Formula & Symmetry & System & Theory & Remark & Result & observed \\
\hline
Zn2SnTe3 & P-3m1 & - & MACE-MPA-0 (machine-learned potential) & - & Hill-averaged shear modulus G_H 17.93 GPa; isotropic Young's modulus in the Voigt–Reuss–Hill (VRH) scheme 47.51 GPa; single-crystal elastic constant C11 66.05 GPa; single-crystal elastic constant C12 35.38 GPa; single-crystal elastic constant C13 32.90 GPa; single-crystal elastic constant C33 72.96 GPa & - \\
Nb16CuPt & Cmmm & +2.4% biaxial strain parallel to (010) & DFT (PBEsol) & - & V/N 17.4 Å³ per atom & - \\
Ta3Ti5 & R32 & in the unit cell of Ta3W5 & LAK & - & DOS near E_F (about ±0.2 eV) 1.314 states/eV per atom & - \\
MgZnPbTiO6 & R3 & on the lattice of MgZnPbMnO6 & hybrid DFT (HSE06) & - & calculated band gap E_g 3.46 eV & - \\
Sc2Co3Ir3B4 & P6/mmm & +1.12% shear strain between [1-100] and [0001] & DFT (r2SCAN) & - & DOS near E_F (about ±0.4 eV) 0.402 states/eV per atom; spin polarisation of the electronic states near the Fermi level 19.72 %; max. atomic spin moment m_s 0.729 Bohr magnetons; strain energy E_s 0.633 meV per atom; σ_shear 1.543 GPa & - \\
YNiO2 & P4/mmm & in the unit cell of LaNiO2 & DFT (r2SCAN) & doubtful & magnetization M 0.24 μB per atom & - \\
wolframite-type GaTaO4 & P2/c & - & DFT (PBEsol) & - & calculated E_g (direct) 3.669 eV & - \\
triclinic Mg2V2O7 & - & +1% axial strain in the [010] direction & DFT (r2SCAN) & doubtful & reciprocal of the direction-averaged inverse hole effective mass 2.600 mₑ & - \\
In6GaAlN8 & P3m1 & - & rSCAN & - & reciprocal of the direction-averaged inverse hole effective mass 0.256 mₑ & - \\
LaLuSb2 & P4/mmm & - & DFT (PBEsol) & - & ΔE_f -1.07 eV per atom & - \\
Zr5In2C3 & R-3m & - & hybrid DFT (HSE06) & - & calculated band gap E_g 0.00 eV & - \\
WMo3S2Te6 & Imm2 & - & r2SCAN+rVV10 & - & first-shell Mo bond distance (max.) 2.739 Å & - \\
Cs3TiF6 & I4/mmm & - & DFT (PBEsol) & - & ΔE_f -2.99 eV per atom & - \\
C5H5NO3 & P-1 & - & DFT-LDA & doubtful & conduction-band effective mass 3.36 mₑ & - \\
Fe5RhPt2 & P3m1 & - & TM & - & DOS near E_F (about ±0.2 eV) 1.262 states/eV per atom; spin polarisation of the electronic states near the Fermi level -54.00 %; max. atomic spin moment m_s 2.858 Bohr magnetons & - \\
B1 CdS & - & - & hybrid DFT (HSE06) & - & V/N 20.3 Å³ per atom & CdS (F-43m): volume = 24.81 Å³/atom (diffraction) \\
AuAsO2 & C2/m & - & SevenNet-l3i5 (machine-learned potential) & - & frequency of the highest optical mode at Γ in the computed cell 703.7 1/cm & - \\
IrCuNi2Al4 & R-3m & - & HISS+SOC & - & V/N 12.4 Å³ per atom & - \\
UPdSb2 & P4/nmm & - & DFT (r2SCAN) & doubtful: the run may have ended in a false, metastable or unconverged electronic or spin state & DOS near E_F (about ±0.4 eV) 1.085 states/eV per atom; max. atomic spin moment m_s 2.188 Bohr magnetons & - \\
RuCo2NiAl2 & P3m1 & - & DFT-LDA & doubtful & transverse elastic wave velocity in the polycrystal 3.491 km s⁻¹; Θ_D (elastic) 517.9 K & - \\
U2Ru3Al & P63/mmc & - & DFT (PBEsol) & doubtful: the cell is unstable against strain in DFT & single-crystal elastic constant C11 292.9 GPa; single-crystal elastic constant C12 114.9 GPa; single-crystal elastic constant C13 190.4 GPa; single-crystal elastic constant C33 313.9 GPa; single-crystal elastic constant C44 -65.10 GPa & - \\
Sr2MgAl7 & P-4m2 & - & DFT (r2SCAN) & - & DOS near E_F (about ±0.2 eV) 0.202 states/eV per atom & - \\
MoCl3 & Pm-3m & - & DFT (PBEsol) & - & index of refraction at 193 nm 1.223 & - \\
HfV3CN2 & Imm2 & - & PET-OMAD-S (machine-learned potential) & - & min. optical phonon freq. at Γ (imag. as negative) 164.2 1/cm & - \\